1. spinel nickel germanate, biaxially strained by -1% in the (001) plane: PBEsol0 calculated band gap 4.56 eV
2. BaAuSn [P63/mmc]: MACE-MPA-0 (machine-learned potential) shear modulus (Hill average) 16.47 GPa, Young's modulus (Hill average) 42.39 GPa, elastic constant C11 66.71 GPa, elastic constant C12 34.59 GPa, elastic constant C13 21.80 GPa, elastic constant C33 33.78 GPa
3. SrPt2ZnCd [I-4m2], in the SrPt2ZnIn lattice: optPBE-vdW calculated band gap 0.00 eV
4. In5N4 [R-3m], in the Sc5N4 lattice: rVV10 lowest optical phonon at the zone centre (negative if imaginary) 59.97 cm⁻¹
5. Ga7P3As2Sb2 [R3m]: PBEsol volume 23.1 Å³ per atom
6. Pb3Hg2Se5 [R3m]: HSE06 calculated band gap 1.01 eV
7. rock-salt PbSe [Fm-3m], -1.2% biaxial strain in the (110) plane: vdW-DF2 volume 32.4 Å³ per atom [expt.: unstrained PbSe (Fm-3m): volume 28.67 Å³/atom (298 K, diffraction)]
8. YAgAuIn [I-4m2]: PBEsol density of states within about 0.4 eV of the Fermi level 0.371 states/eV per atom, highest zone-centre vibration of the computed cell 175.0 cm⁻¹, energy of mixing from YAg2In and YAu2In in the Fm-3m structure -12.01 meV/atom
9. Nb3Ru4Al [I4/mmm]: SevenNet-0 (machine-learned potential) bulk modulus 208 GPa
10. hcp Ni [P63/mmc]: vdW-DF-C09 density of states within about 0.2 eV of the Fermi level 1.995 states/eV per atom, mean Fermi velocity 1.990 10⁵ m/s, spin polarisation near the Fermi level -82.92 %, largest spin moment on one atom 0.644 μB [expt.: Ni (fcc, Fm-3m): ordered moment 0.6 μB (for Ni, 0 K, neutron diffraction)]
11. Li2BF5 [I41/amd]: HSE06 calculated band gap 10.09 eV
12. ZrSn2S4Se2 [P3m1], at p = 2 GPa: rVV10 (remark: without LO-TO splitting) highest zone-center phonon frequency 330 cm⁻¹
13. Zr2Pt2GaP [I-42d]: PET-OMat-S (machine-learned potential) formation energy -0.97 eV per atom
14. WNi2 [P6/mmm]: BEEF-vdW formation energy -0.01 eV per atom
15. YN2 [C2/c], in the LaN2 lattice: r2SCAN calculated band gap 0.00 eV
16. hexagonal lithium peroxide: r2SCAN (remark: doubtful) mean lattice thermal conductivity at 300 K 6.924 W/(m K), lattice thermal conductivity along the c axis at 300 K 5.427 W/(m K), mean lattice thermal conductivity at 300 K with a single isotope of each element 7.008 W/(m K)
17. K2TiRuO6 [Fm-3m]: r2SCAN density of states within about 0.2 eV of the Fermi level 0.457 states/eV per atom
18. NbRu2Al [Fm-3m], +1.6% uniaxial strain along [001]: LDA volume 14.3 Å³ per atom [expt.: unstrained NbRu2Al (Fm-3m): volume 14.43 Å³/atom (diffraction)]
19. Sc2InGaN4 [Amm2], -3.6% uniaxial strain along [100], other dimensions held: PBE0 calculated band gap 3.23 eV
20. ScIn2YN4 [C2/m]: PET-OMat-S (machine-learned potential) formation energy -0.79 eV per atom
21. SnGeSi6 [Pmm2], [010]–[001] shear strain: +4.5%: PBE0 calculated band gap 1.33 eV
22. Mg2HgZn3Se6 [P3m1]: r2SCAN mean electron effective mass 0.12 electron masses
23. Y2PtNi [P4/mmm]: MS-B86bl volume 20.3 Å³ per atom
24. Na6OTe2 [P-3m1]: r2SCAN mean lattice thermal conductivity at 300 K 1.004 W/(m K), lattice thermal conductivity across the c axis at 300 K 0.921 W/(m K), lattice thermal conductivity along the c axis at 300 K 1.171 W/(m K), mean lattice thermal conductivity at 300 K with a single isotope of each element 1.006 W/(m K)
25. Ti2SiC [P4/mmm], ε = +1% along [100], all other strain components zero: SevenNet-l3i5 (machine-learned potential) energy relative to the unstrained cell 1.008 meV/atom, uniaxial stress, positive in tension 2.358 GPa
26. Fe2Al3 [P-3m1]: PBEsol+DMFT (remark: not the ground state) largest lasting moment of a d shell in the paramagnet 0.975 μB, largest instantaneous moment of a d shell 1.917 μB, mass enhancement of the quasiparticles 2.238
27. ZrVCo [Imma]: MS1 formation energy -0.25 eV per atom
28. ZrTi2AgN [P4/mmm], uniaxial [110] strain of +1%: HSE06 lowest optical phonon at the zone centre (negative if imaginary) 118.7 cm⁻¹
29. Zr2RuIn [P4/mmm], in the Zr2FeIn lattice: r2SCAN (remark: doubtful: it relaxed to a cell whose proportions differ from the given one's by over 8%) lowest optical phonon at the zone centre (negative if imaginary) 102.4 cm⁻¹
30. Ba3SrO4 [Pm-3m], +1.5% shear strain between [110] and [001]: rigid-ion Morse (force field) energy relative to the unstrained cell 0.267 meV/atom, shear stress 0.286 GPa
31. wurtz-stannite Ag2ZnSiS4, biaxially strained by +2% in the (001) plane: r2SCAN calculated band gap 1.79 eV [expt.: unstrained Ag2ZnSiS4 (Pc): optical gap 3.28 eV]
32. YRu2Ga2C [P4/mmm], on the lattice of YFe2Ga2C: HSE06 density of states within about 0.2 eV of the Fermi level 0.425 states/eV per atom